WC run on Ag2PbCl4 [C2/m] finished: volume = 26 Å³/atom
DFT-PBEsol run on KMnSe2 [I-4m2] finished: volume = 25 Å³/atom
DFT (LDA) run on H2HgNCl [Pmma], +1% uniaxial strain along [010] finished: volume = 14 Å³/atom
SOGGA11 run on rutile GeO2 [P42/mnm] finished: volume = 10 Å³/atom; vs observed: volume 9.26 Å³/atom (diffraction)
PET-OMat-S (machine-learned potential) run on Zn3Au4Sn [Im-3m] finished: volume = 18 Å³/atom
DFT-r2SCAN run on InGaSSe2 [Cc] finished: volume = 27 Å³/atom
DFT-r2SCAN run on magnesium dicarbide [P42/mnm], +0.8% (110) biaxial strain finished: volume = 13 Å³/atom
PET-OMat-S (machine-learned potential) run on BaAgGaSn2 [I4mm] finished: volume = 27 Å³/atom
DFT-HSE06 run on Na2SnGeI6 [R3] (remark: doubtful: this method may have relaxed the cell to another structure than the given one) finished: volume = 42 Å³/atom
optB88-vdW run on HfAsBi [P4/nmm] finished: volume = 25 Å³/atom
MACE-MPA-0 (machine-learned potential) run on Mg2ZnO3 [Immm] finished: volume = 11 Å³/atom
AM05 run on SrPb5Te6 [C2/m], at 4.5 GPa finished: volume = 31 Å³/atom